With DFT (LDA), we obtain for HgLiRbSe$_2$ (space group I$\bar{4}$m2, tetragonal) a calculated smallest direct gap of 0.556 eV.

With hybrid DFT (HSE06), we obtain for α-tungstic oxide (space group P4/nmm, tetragonal) (biaxial ε$_∥$ = -2.4%, (100) plane) a lattice constant c of 3.884 Å, a density of 7.144 g/cm³, a mean distance to the nearest neighbour of 1.807 Å, a shortest distance from W to its first shell of neighbours of 1.732 Å, a longest distance from W to its first shell of neighbours of 1.881 Å and a strain normal to the (100) plane of 1.981 %. Measurements on unstrained WO3 (P21/c) find a density of 7.3 g/cm³. Measurements on unstrained WO3 (tetragonal, P4/nmm) find a = 5.25, c = 3.915 Å (above 700 °C).

Calculations on NbSe$_6$SnTa (space group P3m1, trigonal) with r2SCAN+rVV10 yield a volume of 24 Å³ per atom.

Calculations on TlCdFBr2 (space group P21/m) (+1% biaxial strain in the (001) plane) with hybrid DFT (HSE06) yield a calculated band gap of 4.2 eV.

Calculations on V2Cu (space group Fmmm) with hybrid DFT (HSE06) (remark: without LO-TO splitting) yield a highest zone-center phonon frequency of 324 cm⁻¹.

Calculations on TeSeO6 (space group R-3) (+1.2% uniaxial strain along [0001]) with N12-SX yield a calculated smallest direct gap of 2.603 eV.

Calculations on rock-salt lead(II) telluride (space group Fm$\bar{3}$m, cubic) with SG4 yield a volume of 33 Å³ per atom. In the lab, it shows a volume of 33.60 Å³/atom (diffraction).

Calculations on CuMo$_2$Ti$_2$ (space group I4/mmm, tetragonal) with DFT (PBEsol) yield a bulk modulus of 182 GPa.